HgMnSSe [Cm], +4.5% biaxial strain in the (001) plane, other dimensions held by PBEsol -> maximum site-projected spin moment 4.182 μ_B, E_strain 32.18 meV atom⁻¹, direction-averaged in-plane stress σip (positive for tension) 4.428 GPa
NaCr3F10 [Fdd2] by r2SCAN -> maximum site-projected spin moment 2.850 μ_B
MnBr₂ [C2/m, monoclinic], +1.6% biaxial strain in the (001) plane by HSEsol -> maximum site-projected spin moment 4.554 μ_B; vs measured: unstrained MnBr2 (trigonal, P-3m1): ordered moment 5 μB (for Mn, 1.35 K)
CrSBr [Pmmn, orthorhombic], +0.8% uniaxial strain along [001] by LDA (VWN) -> maximum site-projected spin moment 2.777 μ_B; vs measured: unstrained CrSBr (orthorhombic FeOCl-type, Pmmn): ordered moment 3.09 μB (for Cr, 1.8 K, neutron powder diffraction)